r²SCAN gives RaMgPH [P3m1] (remark: without LO-TO splitting) a highest phonon wavenumber at q = 0 (without LO–TO splitting) of 1039 cm⁻¹.
PBEsol gives ordered Fr₃SeI₀.₅Br₀.₅ [P-6m2] (biaxial ε_∥ = -1%, (0001) plane) (remark: without LO-TO splitting) a highest phonon wavenumber at q = 0 (without LO–TO splitting) of 142 cm⁻¹.
MACE-MPA-0 (machine-learned potential) gives PbSb₂O₆ [C2/m] (remark: without LO-TO splitting) a highest phonon wavenumber at q = 0 (without LO–TO splitting) of 709 cm⁻¹.
HSE06 predicts that rock-salt HfC (under uniaxial strain of +1% in the [110] direction) (remark: without LO-TO splitting) has a highest phonon wavenumber at q = 0 (without LO–TO splitting) of 428 cm⁻¹.
PET-MAD-S 1.6 (machine-learned potential) predicts that YRhTe [F-43m] (remark: without LO-TO splitting) has a highest phonon wavenumber at q = 0 (without LO–TO splitting) of 179 cm⁻¹.
r²SCAN predicts that ordered PbSi₁.₅Ge₀.₅C₂ [R3m] (pressurized to 6 GPa) (remark: without LO-TO splitting) has a highest phonon wavenumber at q = 0 (without LO–TO splitting) of 862 cm⁻¹.
PBEsol predicts that LaAl2Si2 [P-3m1] (remark: without LO-TO splitting) has a highest phonon wavenumber at q = 0 (without LO–TO splitting) of 371 cm⁻¹.
In the lab, HgI2 (red, P42/nmc) shows a highest zone-centre phonon of 144 cm⁻¹ (single crystal, B1g mode; some weaker modes not observed, Raman). HSE06+D3 gives HgI₂ [Cmc2₁] (remark: without LO-TO splitting) a highest phonon wavenumber at q = 0 (without LO–TO splitting) of 209 cm⁻¹.
r²SCAN gives Cs2BaCaZnSe4 [Cm] (+2% biaxial strain in the (010) plane) (remark: without LO-TO splitting) a highest phonon wavenumber at q = 0 (without LO–TO splitting) of 257 cm⁻¹.
HSE06 predicts that InHgBi₂Sb₂ [Pm] (remark: without LO-TO splitting) has a highest phonon wavenumber at q = 0 (without LO–TO splitting) of 125 cm⁻¹.
r²SCAN gives Ge₇C [Pmm2] (remark: without LO-TO splitting) a highest phonon wavenumber at q = 0 (without LO–TO splitting) of 595 cm⁻¹.
r²SCAN gives Ba6MgZnSe8 [R32] (remark: without LO-TO splitting) a highest phonon wavenumber at q = 0 (without LO–TO splitting) of 371 cm⁻¹.
GAM predicts that SrCa2Se3 [P-3m1] (remark: without LO-TO splitting) has a highest phonon wavenumber at q = 0 (without LO–TO splitting) of 231 cm⁻¹.
PBEsol gives alpha-Mg₂C₃ (biaxial ε_∥ = -3.6%, (001) plane) (remark: without LO-TO splitting) a highest phonon wavenumber at q = 0 (without LO–TO splitting) of 1784 cm⁻¹.
HSE06+D3(BJ) gives Al₂Si [P-3m1] (remark: without LO-TO splitting) a highest phonon wavenumber at q = 0 (without LO–TO splitting) of 345 cm⁻¹.
PBEsol predicts that KH [P6₃/mmc] (remark: without LO-TO splitting) has a highest phonon wavenumber at q = 0 (without LO–TO splitting) of 815 cm⁻¹.
MACE-MPA-0 (machine-learned potential) gives Ca₂NiPtGa [Imm2] (pressurized to 1.5 GPa) (remark: without LO-TO splitting) a highest phonon wavenumber at q = 0 (without LO–TO splitting) of 199 cm⁻¹.
HISS predicts that ZrNi₃Si₂ [P6/mmm] (remark: doubtful; without LO-TO splitting) has a highest phonon wavenumber at q = 0 (without LO–TO splitting) of 461 cm⁻¹.
PET-MAD-S 1.6 (machine-learned potential) gives CuAgCl2 [P-4m2] (remark: without LO-TO splitting) a highest phonon wavenumber at q = 0 (without LO–TO splitting) of 238 cm⁻¹.
r²SCAN gives BeHgMg2Te4 [R3m] (remark: without LO-TO splitting) a highest phonon wavenumber at q = 0 (without LO–TO splitting) of 452 cm⁻¹.
r²SCAN predicts that K₂Mg₂AsBi [P4mm] (remark: without LO-TO splitting) has a highest phonon wavenumber at q = 0 (without LO–TO splitting) of 275 cm⁻¹.
PBEsol gives CsBe₄P₃ [P4/mmm] (uniaxially strained by +2% along [100], zero transverse strain) (remark: without LO-TO splitting) a highest phonon wavenumber at q = 0 (without LO–TO splitting) of 600 cm⁻¹.
HSE06 predicts that CoNiSn₂ [P-3m1] (remark: without LO-TO splitting) has a highest phonon wavenumber at q = 0 (without LO–TO splitting) of 251 cm⁻¹.
rVV10 gives Pt₃SSe₂Te₃ [P3m1] (under uniaxial strain of +3% in the [1-100] direction) (remark: without LO-TO splitting) a highest phonon wavenumber at q = 0 (without LO–TO splitting) of 251 cm⁻¹.
r²SCAN gives Ti3Al5 [Pmmm] (remark: without LO-TO splitting) a highest phonon wavenumber at q = 0 (without LO–TO splitting) of 363 cm⁻¹.
PBEsol gives InAl4As4P [R3m] (remark: without LO-TO splitting) a highest phonon wavenumber at q = 0 (without LO–TO splitting) of 428 cm⁻¹.
PBEsol gives TaMn [Pm-3m] (remark: without LO-TO splitting) a highest phonon wavenumber at q = 0 (without LO–TO splitting) of 228 cm⁻¹.
As measured, LaCuO2 (R-3m) has a highest zone-centre phonon of 652 cm⁻¹ (3-layer polytype, powder, Raman). rev-vdW-DF2 gives 3R-LaCuO₂ (remark: without LO-TO splitting) a highest phonon wavenumber at q = 0 (without LO–TO splitting) of 627 cm⁻¹.
PET-OMat-S (machine-learned potential) predicts that In₂Ga₃NAs₄ [R3m] (remark: without LO-TO splitting) has a highest phonon wavenumber at q = 0 (without LO–TO splitting) of 541 cm⁻¹.
PBEsol gives AuLiCuPSe₄ [I-4] (uniaxially strained by +1.5% along [001], zero transverse strain) (remark: without LO-TO splitting) a highest phonon wavenumber at q = 0 (without LO–TO splitting) of 373 cm⁻¹.
PET-OMat-S (machine-learned potential) gives Sc₂YN₃ [Cmcm] (remark: without LO-TO splitting) a highest phonon wavenumber at q = 0 (without LO–TO splitting) of 568 cm⁻¹.
LDA predicts that Ti₂CN₄ [P-3m1] (remark: without LO-TO splitting) has a highest phonon wavenumber at q = 0 (without LO–TO splitting) of 2116 cm⁻¹.